| Formula | Space group | Case | Theory | Remark | Result | experimental value |
|---|---|---|---|---|---|---|
| trirutile magnesium tantalate | - | Mg-site Pt (Pt(Mg)), 1 in every 4 substituted | hybrid DFT (HSE06) | - | calculated widest gap near the Fermi level 2.183 eV; calculated gap between filled and empty levels 2.183 eV | MgTa2O6 (P42/mnm): optical gap 4.28 eV (at an unstated temperature, from the absorption edge in transmission, on a single crystal) |
| InAl3P2Sb2 | R3m, rhombohedral | (11-20) surface plane, 10.5 Å thick film | hybrid DFT (HSE06) | - | calculated band gap 1.28 eV | - |
| WP4 | C2/c, monoclinic | (001) surface plane, 5.4 Å thick film | PET-MAD-S 1.6 (machine-learned potential) | - | surface energy 1.09 J/m² | - |
| Ga2S2Te | I41md | - | DFT-PBEsol | - | volume 25.1 Å³ per atom | - |
| BaBi3 | Pm-3m, cubic | (311) surface plane, 9.1 Å thick film | r²SCAN+SOC | doubtful | density of states within about 0.2 eV of the Fermi level 0.439 states/eV per atom | - |
| MnHgTe2 | R-3m, rhombohedral | Hg-site Ga (Ga(Hg)), 1 in every 7 substituted | hybrid DFT (HSE06) | - | net spin moment of the cell 23.81 μB; largest spin moment on one atom 4.098 μB | - |
| MgLa2Zn3In4 | P-4m2, tetragonal | neutral In-on-Zn antisite (In(Zn)) (4-fold site), supercell size: 30 atoms | r²SCAN+D3(BJ)-ATM | - | density of states within about 0.4 eV of the Fermi level 0.301 states/eV per atom | - |
| Sc6Se2S3 | C2/m, monoclinic | (010) surface plane, 5.5 Å thick film | hybrid DFT (HSE06) | doubtful: it includes the strain energy of another functional's geometry | surface energy 1.02 J/m² | - |